First-principles data

1. CsCu$_2$IBr$_2$ [Pm, #6]: r2SCAN+rVV10 calculated minimum vertical gap between the valence and conduction bands 2.29 eV
2. cobalt tungsten nitride (CoWN$_2$) [R3m, #160]: r²SCAN density ρ 11.64 g cm⁻³, formation energy with respect to competing phases 52 meV per atom, E$_{coh}$ per atom 5.87 eV/atom
3. Tl$_2$AgAsS$_4$ [I$\bar{4}$2m, #121], gap: HSE06, wavelength: 589, thickness: 500: an independent-particle absorption spectrum (r2SCAN+rVV10, shifted to HSE06's gap) calculated offset of the absorption edge above E$_g$ 0.34 eV, polarization anisotropy of the absorption onset 0.06 eV, α(589 nm) 2.91 per μm, theoretical maximum solar cell efficiency for a film 500 nm thick 19.3 %, n at 589 nm 3.23, optical anisotropy Δn (589 nm) 0.364
4. Zr-Ru-Zn compound ZrRu$_2$Zn [Fm$\bar{3}$m, #225]: r²SCAN cell volume per atom 15.3 A^3/atom
5. niobium nickel silicide (NbNi$_2$Si$_2$) [I4/mmm, #139]: r2SCAN+rVV10 mismatch between the occupied Ni d states and those of Pd 0.26 eV
6. Mo-Al compound MoAl$_6$ [Cmcm, #63]: r²SCAN ΔH$_f$ -0.11 eV/atom
7. neptunium cobalt germanide (NpCo$_2$Ge$_2$) [I4/mmm, #139]: r²SCAN magnetic moment 0.00 Bohr magnetons per atom
8. Cs$_2$Pd$_2$TeSe$_4$ [Fmmm, #69]: HSE06 calculated minimum vertical gap between the valence and conduction bands 1.17 eV
9. nickel bismuth selenide (Ni$_3$Bi$_2$Se$_2$) [R$\bar{3}$c, #167]: r²SCAN ΔH$_f$ -0.16 eV/atom
10. strontium cadmium tantalum oxide (Sr$_3$CdTa$_8$O$_{24}$) [P2, #3]: HSE06 magnetic moment 0.00 Bohr magnetons per atom
11. RbAl$_2$AsO$_6$ [P$\bar{3}$1m, #162]: r2SCAN+rVV10 modulus of rigidity (G) 40 GPa, Young's modulus E 102 GPa
12. Cs3BaMg2Bi3 [Pmmn]: HSE06 calculated minimum vertical gap between the valence and conduction bands 1.06 eV
13. NaCl [Pm-3m]: r²SCAN calculated minimum vertical gap between the valence and conduction bands 3.02 eV [experiment: NaCl (Fm-3m): band gap 8.97 eV]
14. cubic perovskite SrGeO$_3$: HSE06 calculated minimum vertical gap between the valence and conduction bands 2.73 eV [experiment: smallest direct gap 3.5 eV (cubic perovskite)]
15. lanthanum rhodium germanide (LaRh$_3$Ge$_2$) [Cccm, #66], spin polarisation off: r²SCAN ΔH$_f$ -0.89 eV/atom
16. cobalt sulfide (Co$_3$S$_2$) [R32, #155]: r²SCAN density ρ 6.07 g cm⁻³, E$_{coh}$ per atom 4.18 eV/atom, DOS at the Fermi level 0.535 per eV per atom
17. NiCrO(AsO$_4$) [C2/c, #15]: r2SCAN+U current spin polarization along the optimal direction 0.0 %, maximum altermagnetic splitting ΔE$_{max}$ 0.00 eV, average altermagnetic spin splitting 0.000 eV, energy by which the lowest altermagnetic ordering is favored over its best non-AM competitor -4.7 meV per magnetic atom
18. lead selenide (PbSe$_2$) [I4/mcm, #140]: r2SCAN+rVV10 magnetic moment 0.00 Bohr magnetons per atom
19. rhombohedral NaNbO$_3$ [R3c, #161]: r²SCAN magnetic moment 0.00 Bohr magnetons per atom
20. potassium arsenide (K$_3$As$_7$) [R$\bar{3}$, #148]: r2SCAN+rVV10 cell volume per atom 33.1 A^3/atom
21. Li-Au-Bi compound Li$_2$AuBi [P6$_3$/mmc, #194]: r²SCAN density ρ 8.02 g cm⁻³, formation energy with respect to competing phases 63 meV per atom, E$_{coh}$ per atom 2.65 eV/atom, DOS at the Fermi level 0.06 per eV per atom
22. rubidium niobium oxide (RbNbO$_3$) [P6$_3$/mmc, #194]: r²SCAN cell volume per atom 14.9 A^3/atom [experiment: RbNbO3 (P-1): volume 17.24 Å³/atom (diffraction)]
23. cesium scandium gallium fluoride (Cs$_2$ScGaF$_6$) [Pm, #6]: r²SCAN density ρ 3.97 g cm⁻³
24. A-site-ordered spinel CuInCr$_4$Se$_8$: r²SCAN max. atomic moment 2.94 μB, μ$_{0M}$ 0.46 T, ferromagnetic stabilization energy relative to the lowest competing magnetic order 8 meV per magnetic atom
25. barium strontium niobium oxide (Ba$_2$Sr$_2$Nb$_2$O$_9$) [P$\bar{3}$, #147]: r2SCANh magnetic moment 0.00 Bohr magnetons per atom
26. Ta-Ni compound Ta$_7$Ni [Pm$\bar{3}$, #200]: GGA-PBE magnetic moment 0.00 Bohr magnetons per atom
27. rubidium calcium bromide (RbCaBr$_3$) [Pnma, #62]: r²SCAN density ρ 3.45 g cm⁻³, formation energy with respect to competing phases -35 meV per atom, E$_{coh}$ per atom 3.58 eV/atom
28. vanadium chromium carbide (V$_2$CrC$_2$) [Cmcm, #63]: r²SCAN ΔH$_f$ -0.40 eV/atom
29. Sr2CoO2Br2 [I4/mmm]: r2SCAN+U+rVV10 cell volume per atom 19.4 A^3/atom
30. lithium magnesium nickel oxide (LiMg$_4$Ni$_3$O$_8$) [P4/mmm, #123]: r²SCAN density ρ 4.75 g cm⁻³, formation energy with respect to competing phases 25 meV per atom, E$_{coh}$ per atom 4.97 eV/atom, DOS at the Fermi level 0.24 per eV per atom
31. LiBaSeF [P4/nmm, #129]: HSE06 ΔH$_f$ -2.63 eV/atom
32. NbRhSn half-Heusler: GGA-PBE magnetic moment 0.00 Bohr magnetons per atom